Ir$_3$Ta$_3$Ge$_2$Si (P-6) by GGA-PBEsol → ρ 15.72 g/cm^3, average nearest-neighbor distance 2.503 angstrom, length of lattice vector a 6.419 angstrom, c-axis lattice parameter 3.827 angstrom, mean distance between the iridium site and the 12 closest atoms 2.786 angstrom
Co$_3$Mn (R-3m), (0001) in-plane biaxial strain of -1.5% by r²SCAN → net magnetic moment μ 2.24 μB per atom; vs lab value: unstrained Co0.75Mn0.25 (alloy, Fm-3m): saturation moment per atom = 0.5 μB (magnetisation)
VHf$_2$AlO$_8$ (I-4) by PET-OMat-S (machine-learned potential) → c$_{11}$ 379.9 GPa, c$_{12}$ 165.2 GPa, c$_{13}$ 124.6 GPa, c$_{33}$ 303.1 GPa, c$_{44}$ 33.83 GPa
Al$_3$PAs$_2$ (P3m1), (0001) in-plane biaxial strain of +1.5% by r²SCAN → strain-induced change in total energy 5.410 meV atom⁻¹, average in-plane stress (tensile positive) 2.598 GPa